{"compound": "Ni2CuB", "space_group": "Cmcm", "method": "r²SCAN", "bulk modulus [GPa]": 221}
{"compound": "SmGd3Al4O12", "space_group": "Pm, #6", "method": "r²SCAN", "bulk modulus [GPa]": 202}
{"compound": "In2AlAs3", "space_group": "I-4m2, #119", "method": "r2SCAN+rVV10", "bulk modulus [GPa]": 66}
{"compound": "Ag3GeTe4", "space_group": "Pm-3m, #221", "method": "r2SCAN+rVV10", "bulk modulus [GPa]": 67}
{"compound": "antiperovskite Ni3InN", "method": "r2SCAN+rVV10", "bulk modulus [GPa]": 210}
{"compound": "TbScS3", "space_group": "Pnma, #62", "method": "r²SCAN", "bulk modulus [GPa]": 82}
{"compound": "Dy3Al4", "space_group": "P-4m2, #115", "method": "r²SCAN", "bulk modulus [GPa]": 65}
{"compound": "NaCl-type gallium monotelluride", "method": "r²SCAN", "bulk modulus [GPa]": 54, "experiment": "GaTe (C2/m): bulk modulus 30 GPa (lattice constants under pressure)"}